Calculated properties

| crystal | space group | case | theory | remark | computed band-gap energy [eV] | lab value |
|---|---|---|---|---|---|---|
| Ni-Pd-Au-In compound Ni₂Pd₂Au₃In₂ | P1 | ordered variant in P1 | GGA-PBEsol | - | 0.00 | - |
| Hf-Zr-Cu-Ga compound HfZrCu₂Ga₂ | P-6m2 | +1% strain along [0001], no Poisson relaxation | HSE | - | 0.00 | - |
| ordered Cs₀.₅Rb₀.₅H | P4/mmm | - | HSE06@PBE | - | 3.52 | - |
| C3H3N3S3 | P-1 | - | HSE12s | - | 3.05 | - |
| Hf-Ti-Rh-In compound Hf₅TiRh₈In₂ | P2/m | (100) in-plane biaxial strain of +2.4%, no out-of-plane cell relaxation | HISS | - | 0.00 | - |
| In₃Al₃P₂As₄ | P3m1 | - | evGW0@r²SCAN | - | 1.43 | - |
| Al₆GaP₄As₃ | R3m | (0001) in-plane biaxial strain of +1.6%, no out-of-plane cell relaxation | HSE | - | 1.91 | - |
| H4CuO2Cl2 | Pmna | - | PBEsol0 | - | 4.00 | - |
| Cd2Zn3Se3Te2 | R3m | - | evGW@r²SCAN | - | 1.17 | - |
| silver thiogallate | R-3m | [11-20]–[1-100] shear strain: +2.25% | r²SCAN+rVV10 | - | 1.06 | unstrained AgGaS2 (chalcopyrite, I-42d): band gap = 2.55 eV |
| W6IrRh | Pm-3 | - | HSE | - | 0.00 | - |
| Ca₂H₃Br | P-3m1 | -0.8% uniaxial deformation along [0001] | HSE | - | 2.60 | - |
| K2NiF4-type rubidium tetrafluoromanganate(II) | - | - | GGA-PBEsol | doubtful: two programs disagree under PBEsol | 1.27 | - |
| Sc₆In₂ON | P4/mmm | - | r²SCAN | - | 0.00 | - |
| Ta-Ni-Al compound TaNi₂Al₅ | I4/mmm | - | r²SCAN+rVV10 | - | 0.00 | - |
| Ta-W-Co compound TaWCo₄ | P-3m1 | - | rMGGAC | - | 0.00 | - |
| wollastonite-type calcium metagermanate | - | (001) in-plane biaxial strain of +2.4%, no out-of-plane cell relaxation | mBJ | - | 5.77 | - |
| delta-Pd₂Al₃ | - | [0001]–[11-20] shear strain: +3.38% | DFT-LDA | - | 0.00 | - |
| cesium lanthanum tin oxide (CsLaSn₂O₆) | P4/mmm | -1.5% uniaxial deformation along [001] | GGA-PBEsol | - | 1.16 | - |
| C6F15P | R-3 | at 4.5 GPa | DFT-LDA | - | 4.63 | - |
| BaGeAs₂O₈ | C2/m | (001) plane strained biaxially by +1.6% | LAK | - | 3.57 | - |
| ordered Ga₀.₈Al₀.₂P | I-4m2 | 3 GPa | TASK | - | 2.29 | - |
| InBiSe2 | R3m | +1.5% uniaxial strain along [1-100], other dimensions held | DSH | doubtful: the k-points may have missed a band edge, or a crossing of bands | 0.65 | - |
| C₁₈H₁₀Cl₂O₂S₂ | P-1 | - | r²SCANh | - | 2.01 | optical gap = 2.08 eV (295 K, optical spectroscopy) |